InMo₃F₁₂(0001) (R3̄) was studied in r²SCAN, where its ionization potential equals 5.46 eV. Within r2SCAN+rVV10, YGa(BO3)2 (C2) is found to have a ρ_calc of 4.31 g/cm^3, an energy relative to competing phases of 119 meV atom⁻¹ and a cohesive energy E_c of 6.50 eV/atom. Within r2SCAN+DMFT at 600 K with a fixed double counting, paramagnetic, FePd₂Au (I4/mmm) is found to have a DMFT bandgap E_g in the PM phase of 0.0 eV, a highest DMFT-calculated instantaneous local moment along the quantization axis of 3.04 μB and a max. long-lived local moment m_z (DMFT, PM phase) of 2.93 μB. Within HSE, MgSb₂S₄ (Cmc2₁) is found to have a calculated band gap E_g of 2.17 eV. Within r2SCAN+U, tetragonal CuFe2O4 (I41/amd) is found to have a maximum local moment m_max of 3.99 μB, a μ_0M of 1.41 T and an energy gain of the FM state over the most stable alternative spin configuration of -57 meV per magnetic atom. In experiments on CuFe2O4 (tetragonal spinel, I41/amd), the saturation magnetisation is 0.17 T (298 K, slow cooled). MnGa₃O₆ (P1̄) was studied in r2SCAN+U, where its maximum local moment m_max equals 3.27 μB, its μ_0M equals 0.00 T and its energy gain of the FM state over the most stable alternative spin configuration equals -17 meV per magnetic atom. ZrTiCr₂As₂ (Pmc2₁) (double counting: fixed, bands: pbesol, kelvin: 600) was studied in PBEsol+DMFT at 600 K with a fixed double counting, where its percentage of magnetic-ion-derived states at the poorer edge of the DMFT gap E_g, reported as 0 if E_g is zero or set by a wide band equals 0.00 %. Within r²SCAN, ZrSi4 (Cmcm) is found to have a ρ_calc of 3.69 g/cm^3, an energy relative to competing phases of 175 meV atom⁻¹ and a DOS at E_F of 0.22 per eV per atom. Sc₂TiSi (I4̄) was studied in r²SCAN, where its ρ_calc equals 3.46 g/cm^3, its energy relative to competing phases equals 103 meV atom⁻¹, its cohesive energy E_c equals 4.80 eV/atom and its DOS at E_F equals 0.65 per eV per atom. Hf₂GeO₂ (P1̄) was studied in r²SCAN, where its ρ_calc equals 10.05 g/cm^3, its energy relative to competing phases equals 117 meV atom⁻¹, its cohesive energy E_c equals 6.90 eV/atom and its DOS at E_F equals 0.10 per eV per atom. Within HSE, Sc₂(CN₂)₃ (R3̄c) is found to have a calculated minimum direct energy gap of 4.71 eV. Within r²SCAN, TaRhCu(210) (Pnma) is found to have a WF of 4.89 eV. TeO₂ (P2₁/c) was studied in r2SCAN+rVV10, where its volume equals 15.5 Å³ per atom. When TeO2 (P41212) is measured, the volume is 14.70 Å³/atom (diffraction). Within r²SCAN, SrNb (P2₁/c) is found to have a calculated band gap E_g of 0.00 eV. BeGa₂SiN₄ (C222₁) was studied in r²SCAN, where its E_f equals -0.96 eV/atom. Within r2SCAN+rVV10, Al2BiP (I-42d) is found to have an E_f of -0.30 eV/atom.